According to the study of a defect (r²SCAN, against HSE06's band edges), arsenic at the selenium position in LiCuAl2Se2S2 in C2 has a defect formation energy E_f (EF at midgap, most favorable chemical potentials) of 1.06 eV. According to r²SCAN+U, KNaMnAs2O6 in P21 has a heat of formation of -1.81 eV per atom. According to r²SCAN+rVV10, Cs2Ba4Ag2Au21 in R-3m has a heat of formation of -0.38 eV per atom. According to r²SCAN, Sc8Hf7WN16 in R-3m has a modulus of rigidity of 181 GPa and an elastic modulus of 437 GPa. According to r²SCAN, ordered Cs0.5Na0.5CaReO5 in P4/nmm has a fractional area of the dominant set of symmetry-equivalent faces on the Wulff polyhedron of 64 %, a flatness of the equilibrium crystal habit of 4.64, an elongation of the equilibrium crystal shape of 1 and a ΔEf (5 nm particle) of -2.296 eV per atom. According to r²SCAN, FeNiAl2 in R-3m has a heat of formation of -0.42 eV per atom. Measurements on AlFe0.5Ni0.5 (alloy, Pm-3m) find a formation enthalpy of -89 kJ/mol (high-temperature direct synthesis calorimetry). At the r²SCAN+rVV10 level, Cu3Be3AlSiTe8 in P-4 shows a heat of formation of -0.30 eV per atom. According to G₀W₀@r²SCAN (with r²SCAN's spin-orbit coupling added), K2BaHgTe2 in P-3m1 has a calculated minimum direct band gap (G0W0+SOC) of 2.18 eV and a lowest direct bandgap relative to the fundamental bandgap (one-shot GW with spin-orbit interaction) of 0.00 eV. According to r²SCAN+rVV10, RbZr4Cl5 in P2/c has a surface energy weighted by Wulff facet area fractions of 0.26 J/m2, a fractional area of the dominant set of symmetry-equivalent faces on the Wulff polyhedron of 76 %, a flatness of the equilibrium crystal habit of 6.05, an elongation of the equilibrium crystal shape of 1.14 and a ΔEf (5 nm particle) of -1.594 eV per atom. According to HSE, HgMo2O7 in Cmc21 has a calculated band gap Eg of 2.27 eV. At the r²SCAN level, MnGaAl3 in Imma shows a crystallographic density Dx of 4.33 g cm⁻³, an energy above the convex hull of competing phases of 99 meV/atom, a cohesion energy of 3.45 eV per atom and a Fermi-level density of states of 0.30 per eV per atom. According to r²SCAN, MoIn15Al16Sb32 in P-42m has a modulus of rigidity of 23 GPa and an elastic modulus of 61 GPa.